According to PET-MAD-S 1.6 (machine-learned potential), Cd2HgS2Te in Cm has a mean atomic volume of 28.6 A^3/atom.

At the vdW-DF2 level, PbHgS2 in #156 shows a mean atomic volume of 33.8 A^3/atom.

At the HISS level, MoWIrCu in #22 shows a mean atomic volume of 14.0 A^3/atom.

According to HSE06, Sn3Pb2Si3 in P3m1 has a mean atomic volume of 30.3 A^3/atom.

According to PET-MAD-S 1.6 (machine-learned potential), BeO in P42/mnm (-1% uniaxial strain along [001]) has a mean atomic volume of 7.1 A^3/atom. In the lab, unstrained BeO (P42/mnm) shows a volume of 6.97 Å³/atom (diffraction).

According to HSE06, HgZnSe2 in Pmc21 has a mean atomic volume of 26.1 A^3/atom.

At the PBEsol level, Cu2Al3 in #164 (+1% strain applied along the [11-20] axis) shows a mean atomic volume of 14.6 A^3/atom.

According to LDA, VRh in P4/mmm has a mean atomic volume of 12.9 A^3/atom. In experiments on VRh (P4/mmm), the volume is 13.58 Å³/atom (diffraction).

At the MACE-MPA-0 (machine-learned potential) level, Zr4PdAg in #65 shows a mean atomic volume of 20.7 A^3/atom.

At the r2SCAN level, MgHg3ZnTe5 in R3m shows a mean atomic volume of 33.8 A^3/atom.

At the PBEsol level, SrLaO4 in #8 (under biaxial strain of +2.25% in the (100) plane) shows a mean atomic volume of 16.1 A^3/atom.

According to HSE06, CaMgPH in #166 has a mean atomic volume of 18.5 A^3/atom.

At the PET-OMAD-S (machine-learned potential) level, YSc3InN5 in #44 shows a mean atomic volume of 12.1 A^3/atom.

According to PBEsol, ordered AlP0.4As0.4Sb0.2 in #119 has a mean atomic volume of 23.0 A^3/atom.

At the GAM level, NaICl2 in #194 shows a mean atomic volume of 33.5 A^3/atom.

At the PBEsol level, YScAlN3 in #156 (+1% strain applied along the [0001] axis) shows a mean atomic volume of 11.3 A^3/atom.

According to optB88-vdW, 1T-PtS2 (under biaxial strain of -3% in the (10-10) plane) has a mean atomic volume of 18.3 A^3/atom. Measurements on unstrained PtS2 (P-3m1) find a volume of 18.26 Å³/atom (diffraction).

According to HISS, AgInSe2 in Pmn21 has a mean atomic volume of 28.2 A^3/atom. As measured, AgInSe2 (I-42d) has a volume of 27.00 Å³/atom (diffraction).

According to HSE06, Cd4SSeTe2 in R3m has a mean atomic volume of 31.1 A^3/atom.

According to r2SCAN, BaMgAsCl in #129 has a mean atomic volume of 27.7 A^3/atom.

According to EAM (force field), Mg3Zr2 in #166 (under biaxial strain of +3% in the (0001) plane) has a mean atomic volume of 23.5 A^3/atom.

At the PBEsol level, Pd6In3HfGa2 in Cmmm shows a mean atomic volume of 16.3 A^3/atom.

At the MS-B86bl level, Ga4NSbPAs in #82 shows a mean atomic volume of 20.3 A^3/atom.

At the PBEsol level, ordered Cd0.5Hg0.5Se0.5Te0.5 in #24 shows a mean atomic volume of 31.3 A^3/atom.

According to r2SCAN, CuNbO3 in C2/m (+1% biaxial strain in the (001) plane) has a mean atomic volume of 14.0 A^3/atom. Experiment gives unstrained CuNbO3 (C2/m) a volume of 13.54 Å³/atom (diffraction).

According to PBEsol, Ti3MnFe2 in #123 has a mean atomic volume of 12.5 A^3/atom.

At the LDA level, La2WN4 in Fddd shows a mean atomic volume of 16.3 A^3/atom.

At the MS0 level, Sr2Ca4Te3Se3 in C2/m shows a mean atomic volume of 31.5 A^3/atom.

According to r2SCAN, AuNi2Zn in #119 has a mean atomic volume of 12.8 A^3/atom.

According to MACE-MPA-0 (machine-learned potential), MoNi in #51 has a mean atomic volume of 13.1 A^3/atom.

According to optB88-vdW, ordered HgS0.75Se0.25 in #31 has a mean atomic volume of 26.8 A^3/atom.

According to HSE06, ZnGaNO in Pca21 has a mean atomic volume of 11.7 A^3/atom.